DFT results

BaCu2S3 [Cmcm] was studied in GGA-PBEsol, where its atomic volume equals 19.9 Å³ per atom.

Within GGA-PBEsol, ZnS [P3m1, trigonal] (-2% equibiaxial strain in (0001)) is found to have an atomic volume of 18.7 Å³ per atom. Measurements on unstrained ZnS (P63mc) find a volume of 19.81 Å³/atom (diffraction).

Within GGA-PBE, LaFe3Si2 [P6/mmm] (spins ferromagnetic) is found to have an atomic volume of 15.0 Å³ per atom.

Nb3Zr3C4 [P3m1, trigonal] was studied in MACE-MPA-0 (machine-learned potential), where its atomic volume equals 14.6 Å³ per atom.

Within GGA-PBEsol, WZrTe8 [P422, tetragonal] (+1.2% equibiaxial strain in (001)) is found to have an atomic volume of 29.2 Å³ per atom.

Cd3HgS2Se2 [P3m1, trigonal] (+1% equibiaxial strain in (0001)) was studied in MACE-MPA-0 (machine-learned potential), where its atomic volume equals 28.8 Å³ per atom.

Within MACE-MPA-0 (machine-learned potential), GaInSc2O6 [R3, rhombohedral] (-1.2% axial strain in the [11-20] direction) is found to have an atomic volume of 11.7 Å³ per atom.

YLaF6 [P2/m, monoclinic] was studied in GGA-PBE (remark: doubtful), where its atomic volume equals 16.5 Å³ per atom.